Simulation summary

| formula | symmetry | system | method | remark | result | lab value |
|---|---|---|---|---|---|---|
| VTaO4 | I-4m2 | - | LAK | - | density of states within about 0.2 eV of the Fermi energy 0.059 states/eV per atom; near-E_F spin polarization 99.70 %; maximum site-projected spin moment 1.885 μ_B | - |
| Ni3Nb | Pmmn | - | revTPSS | - | density of states within about 0.2 eV of the Fermi energy 0.654 states/eV per atom | - |
| PtIr | R-3m | - | revPBE | - | density of states within about 0.2 eV of the Fermi energy 1.415 states/eV per atom; average v_F 4.602 10⁵ m/s | - |
| PtCo2Nb | P4/mmm | - | DFT-LDA | - | density of states within about 0.2 eV of the Fermi energy 0.698 states/eV per atom; average v_F 2.724 10⁵ m/s; near-E_F spin polarization -15.04 %; maximum site-projected spin moment 0.343 μ_B | - |
| ScTe | P6_3/mmc | +3% uniaxial deformation along [0001] | SCAN | doubtful: the average over energy may be far from the value at the Fermi level itself, and can even change the other way | density of states within about 0.2 eV of the Fermi energy 0.626 states/eV per atom | - |
| Co2CS | Pmn2_1 | under biaxial strain of -1.5% in the (010) plane | DFT-LDA | - | density of states within about 0.2 eV of the Fermi energy 0.727 states/eV per atom | - |
| Nb2Hf2CN3 | Pm | - | r2SCAN meta-GGA | - | density of states within about 0.2 eV of the Fermi energy 0.251 states/eV per atom | - |
| NiCo2Fe3 | Cmmm | +1.5% uniaxial deformation along [100] | DFT (PBEsol) | - | density of states within about 0.2 eV of the Fermi energy 0.981 states/eV per atom; near-E_F spin polarization -72.90 %; maximum site-projected spin moment 2.669 μ_B; energy relative to the unstrained structure 1.020 meV/atom; uniaxial stress (tension positive) 1.505 GPa | - |
| NbReS2Se2 | P-6m2 | - | DFT-LDA | - | density of states within about 0.2 eV of the Fermi energy 0.703 states/eV per atom | - |
| alpha-BiMn | - | - | rSCAN | - | density of states within about 0.2 eV of the Fermi energy 0.365 states/eV per atom; average v_F 6.833 10⁵ m/s; near-E_F spin polarization 17.97 %; maximum site-projected spin moment 4.050 μ_B | ordered moment 3.5 μB (single crystal, for Mn, 300 K, single-crystal neutron diffraction) |
| Mo6TaTi | P4/mmm | +2% uniaxial deformation along [100] | SCAN | - | density of states within about 0.2 eV of the Fermi energy 0.549 states/eV per atom | - |
| WTaCN | Pmm2 | lattice parameters set to TaNbCN values | DFT (PBEsol) | - | density of states within about 0.2 eV of the Fermi energy 0.136 states/eV per atom | - |
| PbCoH3 | Cmcm | pressure: 2 GPa | vdW-DF | - | density of states within about 0.2 eV of the Fermi energy 0.437 states/eV per atom | - |
| WTa2GeSi4 | Pmm2 | - | TPSS | - | density of states within about 0.2 eV of the Fermi energy 0.479 states/eV per atom | - |
| FeYTe3 | Pm-3m | - | AM05 | - | density of states within about 0.2 eV of the Fermi energy 1.393 states/eV per atom; near-E_F spin polarization -62.20 %; maximum site-projected spin moment 2.389 μ_B | - |
| Sn2GePb | P3m1 | -1% uniaxial deformation along [0001] | DFT (PBEsol) | - | density of states within about 0.2 eV of the Fermi energy 0.196 states/eV per atom; average v_F 3.937 10⁵ m/s; uniaxial stress (tension positive) -0.712 GPa | - |
| Ti2MoN3 | Immm | at 4 GPa | r2SCAN meta-GGA | - | density of states within about 0.2 eV of the Fermi energy 0.416 states/eV per atom | - |
| Fe | Im-3m | under biaxial strain of +1.6% in the (001) plane | WC | - | density of states within about 0.2 eV of the Fermi energy 0.936 states/eV per atom; average v_F 4.317 10⁵ m/s; near-E_F spin polarization 40.15 %; maximum site-projected spin moment 2.055 μ_B | unstrained Fe (Im-3m): ordered moment 2.2 μB (for Fe, neutron scattering) |
| TiNb3Co4 | P4/mmm | +2% biaxial strain in the (001) plane, other dimensions held | DFT (PBE) | - | density of states within about 0.2 eV of the Fermi energy 0.874 states/eV per atom; near-E_F spin polarization 42.31 %; maximum site-projected spin moment 1.366 μ_B; energy relative to the unstrained structure 12.72 meV/atom; average in-plane normal stress (+ tensile, − compressive) 7.439 GPa | - |
| CuCo | P4/nmm | - | SCAN | - | density of states within about 0.2 eV of the Fermi energy 0.512 states/eV per atom; average v_F 4.884 10⁵ m/s; near-E_F spin polarization -48.13 %; maximum site-projected spin moment 1.812 μ_B | - |
| PbGeSe3 | R3m | lattice parameters set to PbSiSe3 values | LDA (VWN) | - | density of states within about 0.2 eV of the Fermi energy 0.328 states/eV per atom | - |
| NiPt2Fe | P4/mmm | pressure: 3 GPa | DFT (PBEsol) | - | density of states within about 0.2 eV of the Fermi energy 0.830 states/eV per atom; average v_F 3.459 10⁵ m/s; near-E_F spin polarization -53.86 %; maximum site-projected spin moment 3.190 μ_B | - |
| Sn2S2SeTe | P3m1 | +3.38% [11-20]/[1-100] shear strain | LDA+SOC | - | density of states within about 0.2 eV of the Fermi energy 0.243 states/eV per atom | - |
| ReMoSe4 | - | sheet, lattice parameters set to MoReS4 values | DFT (PBE) | - | density of states within about 0.2 eV of the Fermi energy 0.384 states/eV per atom | - |